trigonal SnSiGe2 [P3m1, #156], scandium atom occupying a tin lattice site (ScSn), substituted fraction x = 1/9; PET-OMat-S (machine-learned potential); substitutional energy: 0.68 eV
orthorhombic La3Sc [Imm2, #44]; PET-OMat-S (machine-learned potential); formation enthalpy: 0.07 eV/atom
LaSb2 [Cmce]; DFT-PBE; length of lattice vector a: 6.404 angstrom; unit cell dimension b: 6.272 angstrom; c: 18.55 angstrom [lab value: a = 4.42, c = 18.56 Å (diffraction, on the paper's own axes)]
monoclinic Ni3Te2 [P21/m, #11], (100)-oriented surface, thickness t = 12.2 Å; DFT (LDA) (remark: doubtful: it includes the strain energy of another functional's geometry); surface energy: 0.47 J/m2
trigonal Sn3S5Se [P3m1, #156], chlorine atom occupying a sulfur lattice site (ClS) (site 1 of 5), substituted fraction x = 1/20; PBE+D3(BJ); calculated largest energy gap near the Fermi level: 0.531 eV; calculated energy gap between occupied and unoccupied states: 0.000 eV
GeSi5N8 [Pm], O substituting for N (site 3 of 8), 1 in 16; DFT-PBE; M_tot per cell: 1 μB; highest spin magnetic moment among all atomic sites: 0.120 μB
rock-salt ScN [Fm-3m, #225], (001)-oriented surface, thickness t = 13.5 Å; rev-vdW-DF2; work function φ: 3.88 eV
monoclinic HfTi [Cm, #8], (010)-oriented surface, thickness t = 7.6 Å; DFT-PBEsol; work function φ: 3.28 eV